PtAgZn6 (space group P-6m2)
functional: HSE06
average volume per atom: 14.8 Å3/atom

GaBiO4 (space group Cmmm), +4.5% shear strain between [100] and [001]
functional: MACE-MPA-0 (machine-learned potential)
energy relative to the unstrained structure: 3.607 meV atom⁻¹
shear stress: 2.065 GPa

BaAuO2 (space group P63/mmc)
functional: PBEsol
compression modulus: 52 GPa

Sc3NiAl5 (space group P-62m), using the La3NiAl5 cell parameters
functional: r2SCAN
average DOS within approximately ±0.2 eV of the Fermi level: 0.412 states/eV per atom

MoVSe4 (space group P-6m2)
functional: LDA (VWN)
calculated VBM–CBM gap: 0.00 eV

ZnTe, under +1.5% shear between [110] and [001]
functional: r2SCAN
remark: without LO-TO splitting
ω_max(Γ): 178 1/cm
experimental value: unstrained ZnTe (zinc blende, F-43m): highest zone-centre phonon = 177 cm⁻¹ (single crystal, 300 K, off-resonance Raman)

Sn2Si2CGe3 (space group Cm)
functional: SCAN+rVV10
E_form: 0.27 eV atom⁻¹

ScAgSn (space group P63mc)
functional: r2SCAN
remark: doubtful
basal-plane resistivity due to electron-phonon scattering at 300 K: 26.25 μΩ-cm
300 K lattice-scattering resistivity along c: 74.18 μΩ-cm
electron-phonon interaction constant lambda: 0.087
mean free path of electrons at 300 K: 22.66 nm

NaAuP2 (space group Cm)
functional: PBEsol
GH: 15.47 GPa
VRH-averaged elastic modulus E: 40.46 GPa
polycrystalline Poisson's ratio ν (Hill average): 0.307
vL (polycrystal): 3.280 km s⁻¹
speed of sound (shear waves, polycrystal): 1.729 km s⁻¹
θD from the mean sound velocity: 203.5 K

CoAuBi3 (space group P21/m)
functional: HSE06
wavenumber of the lowest-lying optical phonon at the Brillouin zone centre (negative if imaginary): 28.05 1/cm

AuGaTeSe (space group I212121)
functional: r2SCAN
remark: doubtful: the cell and its end members may not have kept one structure
formation energy referenced to the I-42d phases of AuGaTe2 and AuGaSe2: 16.00 meV atom⁻¹

ordered ScOBr0.5I0.5 (space group P4mm)
functional: DD-r²SCANH
calculated Eg (direct): 4.504 eV

Hg3In3As2PSe3 (space group Cm), +3% (010) biaxial strain
functional: HSE06
energy relative to the unstrained structure: 19.12 meV atom⁻¹
mean biaxial stress (tension positive): 2.804 GPa

ordered Hg0.6Zn0.4Te (space group I-4m2), uniaxial strain ∥ [001]: +2.4%
functional: r2SCAN
average volume per atom: 32.8 Å3/atom

MgGeO3 (space group P21/m), +3.6% equibiaxial strain in (001), other strain components zero
functional: rVV10
wavenumber of the lowest-lying optical phonon at the Brillouin zone centre (negative if imaginary): 80.43 1/cm

BaLaTe2 (space group R-3m), +2% (0001) biaxial strain
functional: PBEsol
wavenumber of the lowest-lying optical phonon at the Brillouin zone centre (negative if imaginary): 85.70 1/cm